formula & space group & case & method & remark & result & measured \\
\hline
MnBi intermetallic & P63/mmc & -2.25% biaxial strain in the (11-20) plane, other dimensions held & revTPSS & - & near-Fermi-level density of states (DOS, window half-width ≈ 0.2 eV) 0.519 states/eV per atom; Fermi velocity averaged over the Fermi surface 5.134 10⁵ m/s; spin polarisation near the Fermi level -2.07 %; largest atomic spin magnetic moment 3.287 μ_B & MnBi (P63/mmc): ordered moment 3.9 μB (for Mn, at 5 K, by neutron diffraction, on a single crystal) \\
TlAlTi2S6 & Pmm2 & - & PBE & doubtful: it relaxed to a cell whose proportions differ from the given one's by over 8% & volume per atom 27.3 Å^3/atom & - \\
ordered In1.5Al0.5O3 & Cm & - & r2SCAN+D3(BJ) & doubtful: it includes the strain energy of another functional's geometry & ΔEf -2.10 eV per atom & - \\
LiHV2O6 & R3 & at 1.5 GPa & PBEsol & - & volume per atom 8.5 Å^3/atom & - \\
zirconium tin telluride ZrSnTe4 & - & nanosheet, +1.6% biaxial strain in its plane & PBEsol & - & average distance from each atom to its closest neighbor 2.903 Å; thickness d from the bottommost to the topmost atom 3.518 Å; shortest bond length from Te to its first coordination sphere 2.893 Å; longest Te bond length in the first coordination shell 3.036 Å & - \\
TiPS3 & C2/m & - & r2SCAN+rVV10 & - & near-Fermi-level density of states (DOS, window half-width ≈ 0.2 eV) 0.561 states/eV per atom & - \\
sodium barium fluoride NaBaF3 & Pm-3m & - & PBEsol & - & volume per atom 14.9 Å^3/atom & - \\
aluminum indium phosphide Al5InP6 & P31m & - & PBEsol & - & electron effective mass m* 0.33 m_e & - \\
zinc cobalt oxide ZnCo4O7 & C2/c & - & PBE+U & - & ΔEf -1.29 eV per atom & - \\
SnPBr & P3m1 & - & r2SCAN+rVV10 & - & calculated band gap 0.87 eV & - \\
Pd2Ni5 intermetallic & R-3m & no spin & LDA & doubtful: it includes the strain energy of another functional's geometry & total energy relative to the FM-initialised calculation 62.27 meV per Ni atom & - \\
MgCdSe2 & R3m & at 4.5 GPa & GLLB-SC & - & electron effective mass m* 0.17 m_e & - \\
Ti3N2O3 & Cm & -0.5% biaxial strain in the (010) plane & PBE & - & strain energy 0.600 meV per atom; mean in-plane stress σ∥ (positive = tensile) -1.426 GPa & - \\
ordered K0.5Li0.5NbSe2 & P-3m1 & - & PBEsol & - & electron effective mass m* 0.78 m_e & - \\
B2 TiAu & Pm-3m & - & r²SCAN & - & near-Fermi-level density of states (DOS, window half-width ≈ 0.2 eV) 1.735 states/eV per atom; Fermi velocity averaged over the Fermi surface 2.628 10⁵ m/s & - \\
RuIrCo intermetallic & Imm2 & - & PET-OMat-S (machine-learned potential) & - & ΔEf 0.03 eV per atom & - \\
Si2GeSn & Pm & +1.5% biaxial strain in the (010) plane & PBE & - & volume per atom 25.4 Å^3/atom & - \\
cobalt palladium nickel germanide CoPd2NiGe4 & Pm & -1.5% uniaxial strain along [001] & LDA & - & longest Ni bond length in the first coordination shell 2.886 Å; average lateral strain 0.557 % & - \\
CrKP2O7 & C2 & on the lattice of KCrAs2O7 & PBE & doubtful & reciprocal of the direction-averaged inverse hole effective mass 5.433 m_e & - \\
BaCaSi4 & P2/m & +2% uniaxial strain along [010] & PBE & - & longest Si bond length in the first coordination shell 2.476 Å; average lateral strain -0.654 % & - \\
ordered Hg0.8Zn0.2Se & R3m & +1% biaxial strain in the (0001) plane & CHGNet 0.3.0 (machine-learned potential) & - & volume per atom 29.4 Å^3/atom & - \\
ZrHfO4 & I-4m2 & -1.5% biaxial strain in the (001) plane & optB88-vdW & - & electron effective mass m* 0.68 m_e & - \\
PbTeO3 & P21/m & -2% uniaxial strain along [010] & r²SCAN & - & electron effective mass m* 1.44 m_e & - \\
LiInO2 & R-3m & - & MS2 & doubtful & reciprocal of the direction-averaged inverse hole effective mass 1.163 m_e & - \\